Simulation summary

When phosphorus oxynitride [I2₁2₁2₁, no. 24] is calculated with r2SCAN meta-GGA, the K0 is 58 GPa. As measured, PON (alloy, I-42d) has a bulk modulus of 71 GPa (X-ray diffraction in a diamond anvil cell to 48 GPa).